{"formula": "1T-TiSe2", "sg": "P-3m1", "case": "Bi substituting for Se, 1 in 18", "xc": "r2SCAN+D3(BJ)", "electronic density of states near the Fermi level (within about 0.4 eV) [states/eV per atom]": 0.370}
{"formula": "Be₂CaGe₂", "sg": "P4/nmm", "case": "Be_Ge (q = 0) defect (4-fold site), simulation box of 30 atoms", "xc": "optB88-vdW", "electronic density of states near the Fermi level (within about 0.4 eV) [states/eV per atom]": 0.185}
{"formula": "PtSeTe", "sg": "P3m1", "case": "Pt_Se (q = 0) defect, simulation box of 27 atoms", "xc": "DFT-PBEsol", "mean outward NN displacement Δr around the defect [angstrom]": -0.026, "maximum change in position of a host atom [angstrom]": 0.165}
{"formula": "ordered Ge₀.₇Si₀.₃", "sg": "Imm2", "case": "V_Ge (q = 0) defect (site 4 of 4), simulation box of 30 atoms", "xc": "DFT-PBEsol", "mean outward NN displacement Δr around the defect [angstrom]": -0.445, "maximum change in position of a host atom [angstrom]": 0.504}
{"formula": "Pt₂LaGeSi", "case": "(010)-oriented film, thickness ≈ 11 Å, indexed as {100} in the underlying tetragonal cell, Lu substituted for the outermost La", "xc": "DFT-PBE", "electronic density of states near the Fermi level (within about 0.2 eV) [states/eV per atom]": 0.503}
{"formula": "Sn₂ZnNi (112̄0)", "sg": "P3̄m1", "case": "8.3 Å thick film", "xc": "DFT (LDA)", "electron work function [eV]": 4.70}
{"formula": "K2PdC2", "sg": "P-3m1", "xc": "DFT (LDA)", "cell volume per atom [Å3/atom]": 22.3}
{"formula": "ordered Sn₀.₂Si₀.₈C", "sg": "R3m", "xc": "DFT-PBE", "a-axis lattice constant [angstrom]": 3.194, "lattice constant c [angstrom]": 39.41}
{"formula": "Al₆As₅Sb", "sg": "P3m1", "xc": "DFT-r2SCAN", "remark": "doubtful: it includes the strain energy of another functional's geometry", "ΔEf [eV per atom]": -0.54}
{"formula": "layered CoLiO₂", "sg": "R3̄m", "xc": "PET-OMat-S (machine-learned potential)", "cell volume per atom [Å3/atom]": 8.1, "observed": "volume = 8.06 Å³/atom (diffraction)"}
{"formula": "hexagonal close-packed Ni (0001)", "case": "10.2 Å thick film", "xc": "DFT-PBEsol", "remark": "doubtful", "total magnetic moment per atom [μ_B/atom]": 0.65}
{"formula": "Co2SiGe", "sg": "P21", "xc": "DFT-PBE", "maximum zone-centre phonon frequency ω_max of the modelled cell [cm^-1]": 396.6, "ΔE_mix vs. P213 CoSi and P213 CoGe [meV per atom]": 25.44}
{"formula": "TiSSe", "case": "V_S (q = 0) defect in a sheet, simulation box of 36 atoms", "xc": "DFT-PBE", "maximum local spin moment [Bohr magnetons]": 0.075}
{"formula": "In₂Y₃N₅", "sg": "R3̄m", "case": "Pb_In defect, site fraction 1/6", "xc": "DFT-r2SCAN", "energy of substitution [eV]": 2.38}
{"formula": "rocksalt ZrC", "xc": "MACE-MPA-0 (machine-learned potential)", "ΔEf [eV per atom]": -0.88, "observed": "formation enthalpy = -47.7 kcal/mol (cubic)"}
{"formula": "WSSe", "sg": "Cm", "xc": "PBE+D3(BJ)", "a-axis lattice constant [angstrom]": 25.57, "length of lattice vector b [angstrom]": 3.215, "lattice constant c [angstrom]": 5.564, "ρ [g/cc]": 8.777, "mean nearest-neighbor separation [angstrom]": 2.449, "β (conventional cell) [°]": 102.6}
{"formula": "ordered GeSe₀.₂₅S₀.₇₅", "sg": "R3m", "xc": "rVV10", "transverse sound velocity vt of the polycrystalline aggregate [km s⁻¹]": 2.295, "Debye temperature ΘD from the average sound velocity [K]": 268.3}
{"formula": "ordered GaP₀.₅Sb₀.₅ (110)", "sg": "Pmn2₁", "case": "10.7 Å thick film", "xc": "MACE-MPA-0 (machine-learned potential)", "surface energy γ [J m⁻²]": 0.39}
{"formula": "rutile-type SiO₂", "case": "Sn_Si defect, site fraction 1/8", "xc": "HSE06@PBE", "computed largest spacing between adjacent energy levels near the Fermi level [eV]": 6.590, "computed gap between the highest occupied and lowest unoccupied levels [eV]": 6.590, "observed": "undoped SiO2 (P42/mnm): optical gap = 8.75 eV (single crystal, 290 K, optical absorption threshold)"}
{"formula": "Mn₂Sb", "sg": "P4/nmm", "xc": "PET-OMat-S (machine-learned potential)", "remark": "not the ground state", "ΔEf [eV per atom]": 0.06, "observed": "formation enthalpy = -7.8 kcal/mol (298 K)"}
{"formula": "ordered Mg₀.₅Zn₀.₅O (100)", "sg": "Pmn2₁", "case": "4.9 Å thick film", "xc": "PW91", "computed min. direct gap [eV]": 2.458, "observed": "Mg0.5Zn0.5O (alloy, P63mc): band gap = 4.5 eV (film)"}
{"formula": "Mo3ReS8", "sg": "Pmm2", "case": "Cl substituting for S (site 1 of 4), 1 in 16", "xc": "DFT-PBE", "remark": "doubtful: it includes the strain energy of another functional's geometry", "energy of substitution [eV]": 0.43}
{"formula": "In₂B₃N₅", "sg": "Imm2", "xc": "HSE06@PBE", "computed band gap [eV]": 2.42}
{"formula": "AlPO₄ (100)", "sg": "I4̄", "case": "7.6 Å thick film", "xc": "HSE06@PBE", "computed min. direct gap [eV]": 5.628}